compound	space group	system	functional	cell volume per atom [A^3/atom]	lab value
TiVB2	Pmc2_1	at a pressure of 10 GPa	BEEF-vdW	9	-
YSc4Ir5	P4/mmm	(001)-plane biaxial strain: +0.8%	BEEF-vdW	18	-
Sr4Se3	R-3m	-	PBEsol	33	-
wolframite InTaO4	-	under uniaxial strain of -2% in the [100] direction	LAK	12	unstrained InTaO4 (P2/c): volume 11.98 Å³/atom (diffraction)
HgBe2S2Te	P3m1	-	r2SCAN	21	-
Ti3Cu4	I4/mmm	-2.4% biaxial strain in the (001) plane	PBEsol	13	unstrained Ti3Cu4 (I4/mmm): volume 13.86 Å³/atom (diffraction)
Pd2Si	P6_3/mmc	at a pressure of 10 GPa	r2SCAN	13	Pd2Si (P-62m) at ambient pressure: volume 13.94 Å³/atom (diffraction)
FeCo5	Cmmm	-	EAM (force field)	11	-